{"formula": "Mn4Bi3", "sg": "C2/m", "xc": "PBEsol", "density [g/cm³]": 10.23, "mean nearest-neighbor separation [Å]": 2.654, "unit-cell parameter a [Å]": 13.39, "unit cell dimension b [Å]": 4.054, "c-axis length [Å]": 10.56, "lattice angle β of the conventional cell [°]": 106.5}
{"formula": "perovskite magnesium metagermanate", "sg": "Pnma", "xc": "HSE06", "calculated min. direct gap [eV]": 4.985, "experiment": "MgGeO3 (Pbca): optical gap 5.68 eV (polycrystal, 295 K, diffuse reflectance)"}
{"formula": "Sc-Pd compound Sc₉Pd₁₁", "sg": "I4/m", "case": "at 4 GPa", "xc": "r2SCAN+rVV10", "DOS near EF (about ±0.4 eV) [states/eV per atom]": 0.589}
{"formula": "Co-Zn-Sn compound Co₂ZnSn₄", "sg": "R3̄m", "xc": "AM05", "remark": "doubtful: it includes the strain energy of another functional's geometry", "enthalpy of formation [eV atom⁻¹]": -0.11}
{"formula": "Al₃B₃N₃SbP₂", "sg": "P31m", "case": "+1.5% biaxial strain in the (0001) plane, other dimensions held", "xc": "HSE06", "mean nearest-neighbor separation [Å]": 1.807, "distance from boron to the closest atom in its first coordination shell [Å]": 1.600, "longest B–neighbour distance in the first coordination sphere [Å]": 1.600}
{"formula": "alpha-SrSiO3", "sg": "C2/c", "case": "-1.5% biaxial strain in the (010) plane", "xc": "PBE0", "calculated min. direct gap [eV]": 7.263}
{"formula": "gahnite (zinc aluminate)", "case": "-0.5% uniaxial strain along [110]", "xc": "PBEsol", "electron band mass [m₀]": 0.35}
{"formula": "W2CoPt2Ni", "sg": "P4mm", "case": "on the lattice of Fe2CoPt2Ni", "xc": "PBEsol", "bulk modulus B [GPa]": 423}
{"formula": "Mo-Ru compound MoRu₆", "sg": "C2/m", "xc": "r2SCAN", "average volume per atom [Å³/atom]": 13.9}
{"formula": "copper zinc arsenide (CuZnAs)", "sg": "P6₃mc", "xc": "HSE06", "remark": "doubtful", "calculated bandgap [eV]": 0.30}
{"formula": "ScBiS3", "sg": "R3c", "case": "+2% biaxial strain in the (0001) plane, other dimensions held", "xc": "r2SCAN+rVV10", "reciprocal of the direction-averaged inverse hole effective mass [m₀]": 1.017}
{"formula": "Zr-Pd compound ZrPd", "sg": "P4/nmm", "case": "on the lattice of NbPd", "xc": "SCAN", "remark": "doubtful", "average electron speed at the Fermi level [10⁵ m/s]": 3.646}